DFT results

Task: estimate the rMS-RPBEl result for famatinite-type Cu₃SbSe₄.
Answer: density of states within about 0.4 eV of the Fermi level 0.344 states/eV per atom

Task: estimate the r2SCAN result for the (110) facet of SnGa₈ (space group I4/mmm, #139) (12.3 Å slab).
Answer: surface energy 0.5 J/m2

Q: What does r2SCAN give for ZrHf₂N₄ (space group Cmcm, #63) (remark: doubtful: the gap is so narrow that the bands may be inverted)?
A: The hole mass (harmonic mean over directions) is 0.733 m_e.

Q: What does r2SCAN give for Te substituting for S (4-fold site) in V3S4 (space group P63/m) (1 in 16)?
A: The density of states within about 0.4 eV of the Fermi level is 0.522 states/eV per atom.

Q: What does r2SCAN give for a neutral Ni-on-Rh antisite (site 1 of 2) in RuRh2NiAl4 (space group Amm2) (32-atom cell)?
A: The mean outward shift of the defect site's first shell of neighbours is -0.026 Å and the largest shift of a host atom is 0.043 Å.

Task: estimate the HSE06 result for the (110) facet of Al₄GaFe₅ (space group P4/mmm, #123) (6.0 Å slab).
Answer: calculated band gap 0.0 eV

Task: estimate the HSE06 result for the (010) surface of Ta2Ni2GeSi (space group Pmc21) (21.2 Å film).
Answer: work function 4.3 eV

Measurements on UFe4Al8 (I4/mmm) find an ordered moment of 1.08 μB (single crystal, for Fe, 4.2 K, single-crystal neutron diffraction).
Q: What does HSE06 give for UFe4Al8 (space group C2/m)?
A: The density of states within about 0.4 eV of the Fermi level is 0.370 states/eV per atom, the spin polarisation near the Fermi level is -24.90 % and the largest spin moment on one atom is 2.492 μB.

Q: What does r2SCAN give for AgTi₃ (space group P4/nmm, #129)?
A: The lattice constant a is 2.899 Å and the lattice constant c is 16.41 Å.

Task: estimate the r2SCAN result for the (10-11) surface of Sr3Bi2 (space group R-3c) (10.4 Å film).
Answer: surface energy 0.5 J/m2

Q: What does MACE-MPA-0 (machine-learned potential) give for ZnPt₂TiLa (space group I4̄m2, #119)?
A: The volume is 20 Å³/atom.

Q: What does PBEsol give for Ga₃PtPd₄Ce₂ (space group P4̄m2, #115)?
A: The volume is 18 Å³/atom.